Q: What does HSE give for Li2Co(CO3)2·4H2O in No. 15?
A: The largest unsigned sphere-projected magnetic moment among cobalt sites is 2.61 Bohr magnetons.

Task: estimate the HSE result for Fr2NaPbF6 in Fm-3m.
Answer: largest unsigned sphere-projected magnetic moment among lead sites 0.19 Bohr magnetons and largest unsigned sphere-projected magnetic moment among fluorine sites 0.10 Bohr magnetons

Task: estimate the HSE result for Li4Fe3AlO8 in R-3m.
Answer: largest unsigned sphere-projected magnetic moment among iron sites 4.03 Bohr magnetons and largest unsigned sphere-projected magnetic moment among oxygen sites 0.33 Bohr magnetons

Q: What does HSE give for Cs2LiVI6 in C2/m?
A: The largest unsigned sphere-projected magnetic moment among vanadium sites is 1.98 Bohr magnetons.

Task: estimate the HSE result for NaNi4(CO3)3(OH)3·3H2O in P63.
Answer: largest unsigned sphere-projected magnetic moment among nickel sites 1.72 Bohr magnetons

Task: estimate the HSE result for TaNb3Te8 in P-6m2.
Answer: largest unsigned sphere-projected magnetic moment among niobium sites 0.68 Bohr magnetons and largest unsigned sphere-projected magnetic moment among tantalum sites 0.42 Bohr magnetons

When CuRh2O4 (I41/amd) is measured, the ordered moment is 0.56 μB (for Cu, reduced by quantum fluctuations, at 4 K, by neutron diffraction, on a powder).
Task: estimate the HSE result for CuRh2O4 in No. 141.
Answer: largest unsigned sphere-projected magnetic moment among copper sites 0.72 Bohr magnetons

Q: What does HSE give for AcRuO4Br in No. 12?
A: The largest unsigned sphere-projected magnetic moment among ruthenium sites is 0.79 Bohr magnetons and the largest unsigned sphere-projected magnetic moment among oxygen sites is 0.19 Bohr magnetons.

Q: What does HSE give for BaTi11O20 in No. 2?
A: The largest unsigned sphere-projected magnetic moment among titanium sites is 0.64 Bohr magnetons.

Q: What does HSE give for FrMoF6 in No. 71?
A: The largest unsigned sphere-projected magnetic moment among molybdenum sites is 0.53 Bohr magnetons.

Task: estimate the HSE result for NaTlFe2Br8 in C2/m.
Answer: largest unsigned sphere-projected magnetic moment among iron sites 3.92 Bohr magnetons and largest unsigned sphere-projected magnetic moment among bromine sites 0.14 Bohr magnetons

Task: estimate the HSE result for C5H4CuN2O4 in No. 14.
Answer: largest unsigned sphere-projected magnetic moment among copper sites 0.77 Bohr magnetons

Q: What does HSE give for Zn3Mn2Si4O14 in C2/c?
A: The largest unsigned sphere-projected magnetic moment among manganese sites is 3.34 Bohr magnetons.

Task: estimate the HSE result for Ba2YFeO5 in No. 36.
Answer: largest unsigned sphere-projected magnetic moment among iron sites 3.70 Bohr magnetons and largest unsigned sphere-projected magnetic moment among oxygen sites 0.24 Bohr magnetons

Task: estimate the HSE result for K2CaMnBr6 in No. 148.
Answer: largest unsigned sphere-projected magnetic moment among manganese sites 4.56 Bohr magnetons

Q: What does HSE give for C20H28Cu3N4O16 in No. 2?
A: The largest unsigned sphere-projected magnetic moment among copper sites is 0.77 Bohr magnetons.

Task: estimate the HSE result for CsSrCo2Br8 in No. 2.
Answer: largest unsigned sphere-projected magnetic moment among cobalt sites 2.63 Bohr magnetons and largest unsigned sphere-projected magnetic moment among bromine sites 0.33 Bohr magnetons

Task: estimate the HSE result for MgPtSbO6 in No. 163.
Answer: largest unsigned sphere-projected magnetic moment among platinum sites 0.27 Bohr magnetons and largest unsigned sphere-projected magnetic moment among oxygen sites 0.11 Bohr magnetons

Task: estimate the HSE result for Cs2RbMgF6 in Fm-3m.
Answer: largest unsigned sphere-projected magnetic moment among fluorine sites 0.17 Bohr magnetons

Q: What does HSE give for K2Ni(NO3)4 in No. 9?
A: The largest unsigned sphere-projected magnetic moment among nickel sites is 1.72 Bohr magnetons.

Task: estimate the HSE result for NaFe2Br8 in No. 2.
Answer: largest unsigned sphere-projected magnetic moment among iron sites 3.89 Bohr magnetons and largest unsigned sphere-projected magnetic moment among bromine sites 0.19 Bohr magnetons

Task: estimate the HSE result for Fe2OF3 in No. 63.
Answer: largest unsigned sphere-projected magnetic moment among iron sites 4.01 Bohr magnetons and largest unsigned sphere-projected magnetic moment among oxygen sites 0.21 Bohr magnetons

Task: estimate the HSE result for Rb2ZnMnF6 in No. 225.
Answer: largest unsigned sphere-projected magnetic moment among manganese sites 4.28 Bohr magnetons

Q: What does HSE give for KScCrCl6 in No. 15?
A: The largest unsigned sphere-projected magnetic moment among chromium sites is 3.46 Bohr magnetons.